Simulation summary

CsCl-type strontium oxide by r²SCAN+rVV10 → enthalpy of formation -2.68 eV/atom [lab value: SrO (Fm-3m): formation enthalpy -592 kJ/mol, or -3.068 eV/atom (298 K, Kubaschewski thermochemical tables)]
tetragonal ReInO4 (I4_1/a, tetragonal) by r²SCAN → enthalpy of formation -1.58 eV/atom
orthorhombic InYSe2 (Amm2, orthorhombic) by HSEsol → enthalpy of formation -1.40 eV/atom
orthorhombic NiNa4O4 (Cmcm, orthorhombic) by r²SCAN → enthalpy of formation -1.26 eV/atom
C11b niobium disilicide (I4/mmm, tetragonal) by r²SCAN → enthalpy of formation -0.42 eV/atom [lab value: NbSi2 (P6222): formation enthalpy -138 kJ/mol (298 K)]
rhombohedral VCo3Li2O8 (R-3m, rhombohedral) by r²SCAN+U → enthalpy of formation -1.74 eV/atom
monoclinic ZnSrB2O5 (Pc, monoclinic) by PBE → enthalpy of formation -2.38 eV/atom
monoclinic lithium niobate (LiNbO3) (P2_1/m, monoclinic) by r²SCAN+rVV10 → enthalpy of formation -2.79 eV/atom [lab value: LiNbO3 (hexagonal, R3c): formation enthalpy -1365.2 kJ/mol (298 K)]
orthorhombic Mn3Na2S4 (C222, orthorhombic) by r²SCAN → enthalpy of formation -1.18 eV/atom
triclinic MoRbTeF5 (P-1, triclinic) by r²SCAN+U → enthalpy of formation -2.43 eV/atom
rhombohedral Ti2B2H3 (R-3m, rhombohedral) by r²SCAN → enthalpy of formation -0.57 eV/atom
triclinic Mo2Fe5Li3O10 (P-1, triclinic) by r²SCAN+U → enthalpy of formation -1.77 eV/atom
trigonal Cr2NaO4 (P-3, trigonal) by r²SCAN → enthalpy of formation -2.26 eV/atom
orthorhombic AlNiF5 (Immm, orthorhombic) by r²SCAN+U → enthalpy of formation -3.14 eV/atom
tetragonal tantalum oxynitride (TaON) (I4_1md, tetragonal) by r²SCAN → enthalpy of formation -2.10 eV/atom
tetragonal Zn2CaF6 (P4_2/mnm, tetragonal) by r²SCAN → enthalpy of formation -3.10 eV/atom
Ba2HfSnO6 (Fm-3m) by r²SCAN → enthalpy of formation -3.08 eV/atom
tetragonal HgTh2P2 (P4/nmm, tetragonal) by r²SCAN → enthalpy of formation -1.29 eV/atom
monoclinic CrTlCl3 (C2/c, monoclinic) by r²SCAN+U+rVV10 → enthalpy of formation -1.29 eV/atom
orthorhombic yttrium(III) telluride (Y2Te3) (Fddd, orthorhombic) by r²SCAN+rVV10 → enthalpy of formation -1.69 eV/atom
TaV2Re3 (P4/mmm), no spin by r²SCAN → enthalpy of formation -0.42 eV/atom
orthorhombic Be3Ni3Co2W4 (Amm2, orthorhombic) by r²SCAN → enthalpy of formation -0.12 eV/atom
zinc-blende magnesium selenide (F-43m, cubic) by r²SCAN → enthalpy of formation -1.47 eV/atom [lab value: MgSe (phase not stated): formation enthalpy -65.2 kcal/mol (298 K)]
CaSc5Al2 (Amm2) by PBE → enthalpy of formation -0.17 eV/atom